DFT results

LiRhAl$_{2}$ (Fm-3m, #225), +1% biaxial strain in the (001) plane / PBEsol / atomic volume: 13.5 Å³ per atom; vs experimental value: unstrained LiRhAl2 (Fm-3m): volume 13.35 Å³/atom (diffraction)
Ba$_{2}$TiSnO$_{6}$ (Fm-3m, #225), at 6 GPa / r2SCAN / atomic volume: 13.0 Å³ per atom
CuSnO$_{2}$ (P4mm, #99) / LDA / atomic volume: 14.6 Å³ per atom
silicon(IV) oxide (SiO$_{2}$) (P6$_{2}$22, #180), +0.5% biaxial strain in the (0001) plane / Vashishta (force field) / atomic volume: 13.4 Å³ per atom; vs experimental value: unstrained SiO2 (P6222): volume 13.23 Å³/atom (diffraction)
Na2Mn2PAs (P4mm) / PBEsol / atomic volume: 18.3 Å³ per atom
MoW$_{2}$N$_{3}$ (I4/mmm, #139), at 2 GPa / CHGNet 0.3.0 (machine-learned potential) / atomic volume: 10.5 Å³ per atom
Tb$_{5}$FeSb$_{9}$ (P4/n, #85) / PBE / atomic volume: 27.1 Å³ per atom
lanthanum yttriate (LaYO$_{3}$) (P3m1, #156) / MACE-MPA-0 (machine-learned potential) / atomic volume: 15.3 Å³ per atom
Sr$_{2}$TiNbO$_{6}$ (P4/mmm, #123), +1.6% biaxial strain in the (100) plane / r2SCAN / atomic volume: 12.9 Å³ per atom
ZrSSe (P3m1) / MACE-MPA-0+D3(BJ) (machine-learned potential) / atomic volume: 23.4 Å³ per atom
FeCoNi (Imm2, #44), +1% uniaxial strain along [010] / PET-OMat-S (machine-learned potential) / atomic volume: 11.1 Å³ per atom
TaNbN (Cm, #8), +0.8% uniaxial strain along [100] / PBE / atomic volume: 13.6 Å³ per atom
CoAg$_{2}$NiAl$_{4}$ (I4mm, #107) / PBEsol / atomic volume: 13.6 Å³ per atom
Fe2CoIn (P4/mmm) / PET-OMat-S (machine-learned potential) / atomic volume: 13.6 Å³ per atom
MnVO$_{3}$ (R-3, #148) / PBE / atomic volume: 10.3 Å³ per atom
AgNiAl$_{2}$ (Pmm2, #25), at 16 GPa / r2SCAN / atomic volume: 12.9 Å³ per atom
InAlSe$_{3}$ (P6$_{3}$/mmc, #194) / SevenNet-0 (machine-learned potential) / atomic volume: 25.0 Å³ per atom
CdIn (P-6m2, #187) / PBE / atomic volume: 25.6 Å³ per atom
Ru3Co5 (Pmm2) / MACE-MPA-0 (machine-learned potential) / atomic volume: 12.2 Å³ per atom
C (Fd-3m), at 8 GPa / GFN1-xTB (tight binding) / atomic volume: 5.5 Å³ per atom; vs experimental value: C (Fd-3m) at ambient pressure: volume 5.67 Å³/atom (303 K, diffraction)
CrB-type CaSi (Cmcm), -3% uniaxial strain along [010] / SevenNet-l3i5 (machine-learned potential) / atomic volume: 23.4 Å³ per atom; vs experimental value: unstrained CaSi (Cmcm): volume 24.22 Å³/atom (diffraction)
NiMn (P4/mmm, #123) / PBEsol (remark: doubtful: the run may have ended in a false, metastable or unconverged electronic or spin state) / atomic volume: 11.0 Å³ per atom; vs experimental value: volume 11.89 Å³/atom (diffraction)
β-titanium / spline MEAM (force field) / atomic volume: 17.5 Å³ per atom; vs experimental value: volume 17.68 Å³/atom (298 K, diffraction)
MgCdNF (P3m1, #156), at 6 GPa / rSCAN / atomic volume: 14.2 Å³ per atom